How well do first-principles methods describe C6H12MnN8O4 (P-1)?

Volume: calculated: r2SCAN+rVV10 9.54 Å³/atom | expt.: 10.08 Å³/atom (293 K, diffraction)